Simulation summary

When ordered In$_{0.75}$Al$_{0.25}$P (No. 156) is calculated with DFT-PBEsol, the elastic constant C33 is 142.0 GPa and the elastic constant C44 is 28.10 GPa.
When pyrite-type silicon diphosphide is calculated with PBE+D3, the density of states within about 0.4 eV of the Fermi level is 0.120 states/eV per atom.
We ran DFT-PBE on Mg2LaNi9 (R-3m) (remark: doubtful: it includes the strain energy of another functional's geometry) and found that its formation energy is -0.22 eV/atom.
When W$_2$MoSi$_6$ (No. 12) (-1.2% uniaxial strain along [001]) is calculated with BLYP, the density of states within about 0.2 eV of the Fermi level is 0.087 states/eV per atom.
When Nb$_2$CN (No. 74) is calculated with vdW-DF-cx (remark: doubtful: it includes the strain energy of another functional's geometry), the energy relative to the R-3m order is 14.95 meV/atom.
When Zr6CO (P312) is calculated with DFT-PBEsol, the formation energy is -0.98 eV/atom.
When YPd$_3$N$_2$I$_2$ (No. 9) is calculated with DFT-r2SCAN, the volume is 22.6 Å³/atom.
We ran DFT-PBEsol on Mo$_2$CrN$_3$ (No. 36) and found that its density of states within about 0.4 eV of the Fermi level is 0.624 states/eV per atom.
When Pb7S5Te2 (C2/m) (+1.5% uniaxial strain along [010]) is calculated with DFT-PBEsol, the calculated band gap is 0.24 eV.
As measured, Te (P3121) has a highest zone-centre phonon of 142 cm⁻¹ (crystalline tellurium, Raman scattering). We ran PBEsol+D3(BJ) on trigonal tellurium (No. 152) (remark: without LO-TO splitting) and found that its highest zone-center phonon is 133 cm-1.
We ran DFT-PBEsol on YIn$_3$O$_6$ (No. 146) (on the lattice of BiIn3O6) (remark: doubtful) and found that its hole mass (harmonic mean over directions) is 3.930 m_e.
We ran DFT (LDA) on Ni$_3$TeP$_3$Cl$_3$ (No. 146) (-0.8% uniaxial strain along [0001]) and found that its calculated band gap is 0.00 eV.
We ran PET-OMat-S (machine-learned potential) on Y$_3$C$_2$Br (No. 164) (+0.75% biaxial strain in the (0001) plane) and found that its lowest optical phonon at the zone centre (negative if imaginary) is 57.57 cm⁻¹.
When Zr$_2$W$_2$C$_3$ (No. 160) is calculated with DFT (LDA), the density of states within about 0.2 eV of the Fermi level is 0.445 states/eV per atom.
We ran DFT-PBEsol on Ta2CrN3 (P-62m) (at 9 GPa) and found that its lattice constant a is 5.011 Å, its lattice constant c is 2.854 Å, its density is 12.20 g/cm³, its mean distance to the nearest neighbour is 1.962 Å, its shortest distance from Cr to its first shell of neighbours is 1.881 Å and its longest distance from Cr to its first shell of neighbours is 1.881 Å.
As measured, PtMn (P4/mmm) has a volume of 13.79 Å³/atom (diffraction). When PtMn (P4/mmm) is calculated with SevenNet-l3i5 (machine-learned potential) (remark: doubtful: it relaxed to a cell whose proportions differ from the given one's by over 8%), the volume is 15.2 Å³/atom.
When Mo$_4$IrPt$_3$ (No. 25) (-2.25% biaxial strain in the (001) plane, other dimensions held) is calculated with DFT (LDA), the calculated band gap is 0.00 eV.
When Pd$_2$Ni$_6$Ge$_7$Si (No. 6) is calculated with SevenNet-0 (machine-learned potential), the formation energy is -0.36 eV/atom.
We ran DFT-PBEsol on Sc$_2$GaAlN$_4$ (No. 44) and found that its volume is 10.2 Å³/atom.
We ran LDA+SOC on ordered SnS$_{0.5}$Se$_{0.5}$ (No. 25) (-1.5% uniaxial strain along [010]) and found that its calculated band gap is 0.00 eV.
When ordered CdS$_{0.5}$Se$_{0.5}$ (No. 115) (+3% biaxial strain in the (001) plane) is calculated with vdW-DF-cx (remark: without LO-TO splitting), the highest zone-center phonon is 256 cm-1.
In experiments on Nb2CSn (P63/mmc), a = 3.241, c = 13.802 Å (211 MAX phase) and the density is 8.4 g/cm³ (theoretical density from lattice parameters). When Nb$_2$CSn MAX phase is calculated with DFT-r2SCAN, the lattice constant a is 3.263 Å, the lattice constant c is 13.79 Å, the density is 8.268 g/cm³ and the mean distance to the nearest neighbour is 2.396 Å.
We ran DFT (LDA) on Ge2BiGaTe5 (R3m) and found that its formation energy is -0.15 eV/atom.
When a nanosheet of YCl$_3$ (yttrium chloride) is calculated with HSE06@PBE, the calculated band gap is 6.74 eV.